First-principles data

With N12, we obtain for RbK2TaSe4 (I-42m) an effective mass of electrons of 1.04 m0.
Calculations on GeSi₁₀C (No. 156) ((11-20) plane strained biaxially by +0.75%) with r2SCAN yield a volume of 18.9 Å^3/atom.
With HSE06, we obtain for V2Te (I4/mmm) an E_f of 0.04 eV/atom.
Calculations on MgAuZn2Se4 (I-42m) (-1.2% biaxial strain in the (001) plane) with PBEsol (remark: without LO-TO splitting) yield an ω_max(Γ) of 291 cm^-1.
With PET-OMat-S (machine-learned potential), we obtain for FeGaSn (No. 216) (remark: not the ground state) a VRH shear modulus G of 25.82 GPa, a VRH Young's modulus of 65.84 GPa, an elastic stiffness c11 of 75.11 GPa, an elastic stiffness c12 of 35.62 GPa, an elastic stiffness c44 of 30.90 GPa and a Hill-averaged Poisson ratio of 0.275.
With LDA, we obtain for AsVO4 (I41/amd) a harmonic average of the effective mass of holes over crystal directions of 0.500 m0.
Calculations on Ni₂Bi (No. 227) with r2SCAN yield a net magnetic moment μ of 0.27 Bohr magnetons per atom.
With PET-MAD-S 1.6 (machine-learned potential), we obtain for IrGe (P213) a polycrystalline P-wave velocity of 4.225 km s⁻¹, a polycrystalline transverse sound velocity of 1.989 km s⁻¹ and a ΘD (elastic) of 272.2 K. In experiments on IrGe (orthorhombic MnP-type, Pnma), the Debye temperature is 158 K (ceramic, calorimetric, low-temperature specific heat fit below 6 K).
Calculations on TaAu (No. 221) (superlattice with 1/1 periodicity) with WC yield an average DOS within approximately ±0.4 eV of the Fermi level of 1.202 states/eV per atom.
With r2SCAN+D3(BJ), we obtain for bismuthinite (Bi2S3) (Pnma) a longest Bi–X distance (X = first-shell neighbor) of 3.412 Å.
Calculations on Sn₂Ge₃SSe₄ (No. 160) with r2SCAN (remark: doubtful: it relaxed to a cell whose proportions differ from the given one's by over 8%; without LO-TO splitting) yield an ω_max(Γ) of 247 cm^-1.
Calculations on ScSb₃S₆ (No. 148) with r2SCAN yield a volume of 26.4 Å^3/atom.